DFT results

Al2SSe2 [I41md], -1.2% uniaxial strain along [110] by HSE06 => volume 27.3 Å³ per atom
Ni₄Cu₅Sn₃ [P3m1] by HSE06 => volume 13.5 Å³ per atom
Cs₅AuO₂Te [P4/mmm], -1.5% uniaxial strain along [001] by SevenNet-l3i5 (machine-learned potential) => volume 40.2 Å³ per atom
LiAgScAlSe₄ [C2] by r2SCAN => volume 25.3 Å³ per atom
Sc₂VPO₈ [I4̄m2], at 1.5 GPa by HSE06 => volume 11.0 Å³ per atom
C25H23NS [C2] by rVV10 => volume 9.3 Å³ per atom
Ca₂HfNb₃Ir₄ [C222], at 2 GPa by r2SCAN => volume 20.6 Å³ per atom
CdGa₄Bi₄Se [R3m] by MS-PBEl => volume 31.9 Å³ per atom
PrNi₅ [P6/mmm], +2.4% biaxial strain in the (0001) plane by PBEsol => volume 13.4 Å³ per atom [experiment: unstrained PrNi5 (P6/mmm): volume 14.12 Å³/atom (diffraction)]
Cu2MgCl4 [Aem2] by BEEF-vdW (remark: doubtful: this method may have relaxed the cell to another structure than the given one) => volume 24.6 Å³ per atom
Ti2V2C3 [C2/m], -2.25% biaxial strain in the (001) plane by PBEsol => volume 10.2 Å³ per atom
MnFe₄ [C2/m], +2.4% biaxial strain in the (001) plane by MACE-MPA-0 (machine-learned potential) => volume 12.0 Å³ per atom
SiGe [P3m1] by HSE06 => volume 21.4 Å³ per atom
Ta8In [I4/mmm] by r2SCAN+SOC => volume 18.4 Å³ per atom
PbHgSeTe [P2/m] by SOGGA => volume 27.4 Å³ per atom
Sc₄PdPtAl₂ [Pmm2] by PET-OMat-S (machine-learned potential) => volume 19.6 Å³ per atom
Lu4Sb3Se [Pmm2] by PET-OMat-S (machine-learned potential) => volume 27.8 Å³ per atom
Pb₄S₃Se [Amm2] by r2SCAN+rVV10 => volume 26.6 Å³ per atom
C10H10F6BrN2P [C2/m] by r2SCAN+rVV10+SOC => volume 11.3 Å³ per atom
Cr2GaN [R3m], spins ferromagnetic by PBEsol => volume 10.7 Å³ per atom
K₂ScInO₄ [P6̄m2] by r2SCAN => volume 14.1 Å³ per atom
Sc₂Se₃ [Fddd], +1% biaxial strain in the (001) plane by r2SCAN => volume 24.7 Å³ per atom
Sc₄ZnCdGa₂ [P4/mmm] by SevenNet-0 (machine-learned potential) => volume 19.7 Å³ per atom
HfPtSe₄ [C2/m] by r2SCAN+D3(BJ) => volume 23.7 Å³ per atom